DFT results

Crystal  Symmetry  Functional  Remark  Computed band gap [eV]  experiment
trigonal YTh<sub>5</sub>  P-3m1  DFT (LDA)  -  0.00  -
rhombohedral Ti<sub>4</sub>VC<sub>2</sub>N<sub>3</sub>  R-3m  DFT (r2SCAN)  -  0.00  -
hexagonal K<sub>2</sub>MgAu<sub>9</sub>  P-6m2  DFT (r2SCAN)  -  0.00  -
Li7BiGa4O12  Pmn21  hybrid DFT (HSE06)  -  3.19  -
monoclinic CaLu<sub>2</sub>HfSe<sub>6</sub>  C2/m  hybrid DFT (HSE06)  -  2.01  -
rhombohedral Ca<sub>2</sub>Zn<sub>2</sub>As<sub>2</sub>Te  R-3m  HSE06+D3  -  1.28  -
trigonal SnSbTeSeI  P321  hybrid DFT (HSE06)  -  0.89  -
monoclinic Hf<sub>18</sub>Sn<sub>5</sub>SbO<sub>48</sub>  P2  hybrid DFT (HSE06)  -  2.74  -
cubic MoPd<sub>25</sub>Sn<sub>6</sub>  Pm-3m  DFT (r2SCAN)  -  0.00  -
rhombohedral Mg<sub>5</sub>S<sub>6</sub>  R-3m  hybrid DFT (HSE06)  -  2.99  -
monoclinic Cu<sub>2</sub>Th<sub>3</sub>S<sub>7</sub>  P2<sub>1</sub>/c  hybrid DFT (HSE06)  -  2.21  -
eulytine (bismuth orthosilicate)  -  hybrid DFT (HSE06)  -  5.38  optical gap 4.35 eV (single crystal, transmission cut-off wavelength)
Rb3TlBi4Se8  R-3m  r2SCAN+rVV10  -  1.17  -
hexagonal ordered Cs<sub>0.5</sub>Rb<sub>1.5</sub>MgVF<sub>6</sub>  P6<sub>3</sub>/mmc  r2SCAN+U  -  3.15  -
tetragonal K<sub>2</sub>HgO<sub>2</sub>  I4/mmm  hybrid DFT (HSE06)  -  3.42  -
triclinic Pb<sub>5</sub>HfSi<sub>4</sub>O<sub>15</sub>  P1  hybrid DFT (HSE06)  -  2.90  -
rhombohedral WSiP<sub>3</sub>  R3m  hybrid DFT (HSE06)  -  0.85  -
LiGdMgN2  P2/m  hybrid DFT (HSE06)  -  2.17  -
LuAu3Sc2O6  P63/mcm  hybrid DFT (HSE06)  -  3.17  -
Gd7HfV7SiO32  Fmm2  hybrid DFT (HSE06)  -  4.34  -
HfV2O7  R-3m  hybrid DFT (HSE06)  -  4.04  -
La2NiCl4  P21/m  hybrid DFT (HSE06)  -  0.59  -
Ba2ZnP2  Ibam  DFT (r2SCAN)  -  0.93  -
monoclinic TmTiO<sub>3</sub>Cl  C2/m  hybrid DFT (HSE06)  4f levels left out  4.85  -